GeK4P4S12 (space group C2/c, #15)
functional: PBE0
computed smallest valence-to-conduction band separation at the same k-point: 4.15 eV

antifluorite sodium selenide (space group Fm-3m, #225)
functional: HSEsol
computed smallest valence-to-conduction band separation at the same k-point: 2.94 eV

Ag2NbP2S8 (space group Pnma, #62)
functional: DFT-PBEsol
computed smallest valence-to-conduction band separation at the same k-point: 1.51 eV

orthorhombic silicon diselenide (space group Ibam, #72)
functional: optB88-vdW
computed smallest valence-to-conduction band separation at the same k-point: 1.71 eV

cubic perovskite barium stannate
functional: r2SCAN0
computed smallest valence-to-conduction band separation at the same k-point: 4.49 eV
experiment: smallest direct gap = 3.5 eV (single crystal, onset of direct absorption, approximate, ellipsometry)

monoclinic arsenic tritelluride
functional: HSE06+D3
computed smallest valence-to-conduction band separation at the same k-point: 0.77 eV
experiment: band gap = 1.0 eV (298 K)

cesium mercury selenide (Cs2HgSe2) (space group Pbam, #55)
functional: rev-vdW-DF2
computed smallest valence-to-conduction band separation at the same k-point: 1.79 eV
experiment: band gap = 2.9 eV (powder, diffuse reflectance)

chalcopyrite cadmium silicon arsenide, on the r2SCAN structure
functional: an optimally tuned hybrid with spin-orbit coupling
computed smallest valence-to-conduction band separation at the same k-point: 1.41 eV
experiment: band gap = 1.55 eV (chalcopyrite, 298 K, direct)

antimony telluroiodide (SbTeI) (space group C2/m, #12)
functional: vdW-DF2
computed smallest valence-to-conduction band separation at the same k-point: 1.00 eV

HgIn2Se4 (space group I-4), on the r2SCAN+rVV10 structure
functional: HLE17
computed smallest valence-to-conduction band separation at the same k-point: 1.22 eV
experiment: band gap = 1.58 eV (experimental column of Table 2)

cadmium telluromolybdate (CdMoTeO6) (space group P-42_1m, #113), on the r2SCAN+rVV10 structure
functional: G0W0 from r2SCAN
computed smallest valence-to-conduction band separation at the same k-point: 5.04 eV
experiment: band gap = 3.59 eV (tetragonal)

thallium cadmium iodide (Tl4CdI6) (space group P4/mnc, #128)
functional: HSEsol
computed smallest valence-to-conduction band separation at the same k-point: 2.50 eV
experiment: band gap = 2.8 eV (direct)

MoO7TeZn2 (space group P2_1, #4), on the r2SCAN structure
functional: DD-r2SCANH with spin-orbit coupling
computed smallest valence-to-conduction band separation at the same k-point: 5.89 eV

thallium lead iodide (TlPbI3) (space group Cmcm, #63), on the r2SCAN+rVV10 structure
functional: r2SCANh
computed smallest valence-to-conduction band separation at the same k-point: 2.96 eV
experiment: band gap = 2.25 eV (single crystal)

lanthanum calcium oxyborate (Ca4LaO(BO3)3) (space group Cm, #8)
functional: MS2
computed smallest valence-to-conduction band separation at the same k-point: 4.68 eV

potassium iodide (KI) (space group Fm-3m, #225)
functional: MS2
computed smallest valence-to-conduction band separation at the same k-point: 4.65 eV
experiment: band gap = 6.0 eV (rocksalt)

B10Ba2O17 (space group P-1, #2)
functional: DFT-HSE06
remark: it relaxed far from the starting structure
computed smallest valence-to-conduction band separation at the same k-point: 7.58 eV

zinc-blende beryllium selenide (space group F-43m, #216)
functional: DFT-PBE
computed smallest valence-to-conduction band separation at the same k-point: 4.22 eV
experiment: smallest direct gap = 5.5 eV (zincblende, direct gap at zone centre)

CuSO4·5H2O (space group P-1, #2)
functional: B3LYP
computed smallest valence-to-conduction band separation at the same k-point: 4.09 eV

NbS2Cl2 (space group C2/m)
functional: r2SCAN0
computed smallest valence-to-conduction band separation at the same k-point: 3.48 eV

BaCuSeF (space group P4/nmm)
functional: vdW-DF3-opt2
computed smallest valence-to-conduction band separation at the same k-point: 1.43 eV
experiment: band gap = 3.0 eV (298 K, bulk sample, undoped)

potassium copper thorium sulfide (K3Cu3Th2S7) (space group Cmcm, #63)
functional: r2SCANh
computed smallest valence-to-conduction band separation at the same k-point: 2.28 eV
experiment: optical gap = 2.49 eV (at an unstated temperature, by optical spectroscopy)

sodium cadmium tin sulfide (Na2CdSnS4) (space group C2, #5)
functional: DFT-HSE06
computed smallest valence-to-conduction band separation at the same k-point: 3.08 eV

rubidium cobalt fluoride (RbCoF3) (space group Pm-3m, #221)
functional: revPBE
computed smallest valence-to-conduction band separation at the same k-point: 0.88 eV

La10OSe14 (space group I4_1/acd, #142), on the r2SCAN+rVV10 structure
functional: PBE0
computed smallest valence-to-conduction band separation at the same k-point: 3.00 eV

Cs2CuCl4 (space group Pnma)
functional: B3LYP
computed smallest valence-to-conduction band separation at the same k-point: 2.76 eV

CaB4O7 (space group P21/c)
functional: vdW-DF-cx
computed smallest valence-to-conduction band separation at the same k-point: 5.87 eV

Ag2RbS4Sb (space group P3_221, #154)
functional: PBE0
computed smallest valence-to-conduction band separation at the same k-point: 2.64 eV

BaNaO9P3 (space group P2_12_12_1, #19), on the r2SCAN structure
functional: r2SCAN0
computed smallest valence-to-conduction band separation at the same k-point: 8.62 eV

B1 rubidium fluoride, on the r2SCAN structure
functional: HSE06 with spin-orbit coupling
computed smallest valence-to-conduction band separation at the same k-point: 7.75 eV
experiment: band gap = 10.4 eV

K3SmGa3B12S12I (space group P6322)
functional: vdW-DF2
remark: 4f levels left out
computed smallest valence-to-conduction band separation at the same k-point: 2.42 eV
experiment: optical gap = 2.35 eV (diffuse reflectance)

CaMn2O4 marokite
functional: SCAN
computed smallest valence-to-conduction band separation at the same k-point: 2.15 eV